First-principles data

We ran HSE06 on rutile VO2 (P42/mnm) (at 4.5 GPa) and found that its V/N is 9.6 Å³/atom. In experiments on VO2 (P42/mnm) at ambient pressure, the volume is 9.77 Å³/atom (diffraction). We ran PET-OMat-S (machine-learned potential) on Ta4N3 (I4/mmm) and found that its V/N is 12.0 Å³/atom.